{"formula": "TlAs2O6", "sg": "P-31m", "case": "electrons", "xc": "HSE06+SOC", "Seebeck coefficient α for a doping density of 1e+18/cm³ at room temperature [μV/K]": -338, "Seebeck coefficient α for a doping density of 1e+19/cm³ at room temperature [μV/K]": -156, "Seebeck coefficient α for a doping density of 1e+20/cm³ at room temperature [μV/K]": -44}
{"formula": "Rb2Hg2PdCl8", "sg": "C2/m", "xc": "r2SCAN+rVV10", "specific heat at constant volume at 298 K [J/g·K]": 0.320}
{"formula": "Cd2UO5", "sg": "C2/c", "xc": "DFT-r2SCAN", "F_vib including zero-point energy at 50 K [meV atom⁻¹]": 51, "F_vib including zero-point energy at 100 K [meV atom⁻¹]": 48, "F_vib including zero-point energy at 200 K [meV atom⁻¹]": 33, "F_vib including zero-point energy at 298 K [meV atom⁻¹]": 10, "F_vib including zero-point energy at 600 K [meV atom⁻¹]": -101, "F_vib including zero-point energy at 1000 K [meV atom⁻¹]": -305}
{"formula": "ordered ZnTe0.5S0.5", "sg": "Cm", "xc": "DFT-r2SCAN", "F_vib including zero-point energy at 50 K [meV atom⁻¹]": 30, "F_vib including zero-point energy at 100 K [meV atom⁻¹]": 25, "F_vib including zero-point energy at 200 K [meV atom⁻¹]": 4, "F_vib including zero-point energy at 298 K [meV atom⁻¹]": -27, "F_vib including zero-point energy at 600 K [meV atom⁻¹]": -167, "F_vib including zero-point energy at 1000 K [meV atom⁻¹]": -412}
{"formula": "indium(II) sulfide", "sg": "R3m", "xc": "r2SCAN+rVV10", "one-dimensional rms displacement of In atoms at 0 K [Å]": 0.052, "one-dimensional rms displacement of S atoms at 0 K [Å]": 0.055}
{"formula": "Rh2Al9", "sg": "P21/c", "case": "at 300 K", "xc": "DFT-r2SCAN", "third-order force as a percentage of the second-order force for classical thermal displacements": 17, "percentage of the inverse lifetime of heat-carrying phonons due to four-phonon collisions": 13, "percentage contribution of tunneling to thermal conductivity": 16}
{"formula": "perovskite sodium nickel trifluoride", "xc": "r2SCAN+U", "root-mean-square displacement of fluorine atoms along a at 298 K [Å]": 0.103, "r.m.s. amplitude of vibration of fluorine parallel to the b axis at 298 K [Å]": 0.107, "√⟨u_c²⟩ of F at 298 K [Å]": 0.104}
{"formula": "Ag2MgSiTe4", "sg": "I-42m", "case": "at 300 K", "xc": "r2SCAN+rVV10", "lattice thermal conductivity [W m-1 K-1]": 0.97, "monoisotopic lattice thermal conductivity [W m-1 K-1]": 0.99, "lattice thermal conductivity including grain-boundary scattering (100 nm grains) [W m-1 K-1]": 0.75, "phonon thermal diffusivity Dph [mm²/s]": 0.76, "constant-volume volumetric heat capacity ρc_v [MJ/(m³ K)]": 1.28, "anharmonic phonon linewidth as a percentage of phonon frequency (weighted by heat capacity)": 4.3}
{"formula": "rhenium dioxytrifluoride", "sg": "P21/c", "xc": "r2SCAN+rVV10 and r2SCAN", "Fröhlich α (holes)": 11.8, "average LO phonon energy [meV]": 44}
{"formula": "delafossite CuTaN2", "sg": "R-3m", "xc": "DFT-r2SCAN", "volume [Å3/atom]": 12, "experiment": "volume 12.38 Å³/atom (293 K, diffraction)"}
{"formula": "HfTiS6", "sg": "Pm", "case": "at 300 K", "xc": "r2SCAN+rVV10", "phonon frequency at 50% of cumulative κ_lat (grain size 100 nm) [cm-1]": 75, "phonon frequency at 90% of cumulative κ_lat (grain size 100 nm) [cm-1]": 167}
{"formula": "Sm2SnS5", "sg": "Pbam", "case": "at 600 K", "xc": "DFT-r2SCAN", "lattice thermal conductivity along the a axis within a single 100 nm grain [W m-1 K-1]": 1.1, "κL along b in a single 100 nm grain [W m-1 K-1]": 1.4, "grain-interior phonon thermal conductivity parallel to c at 100 nm grain size [W m-1 K-1]": 1.9}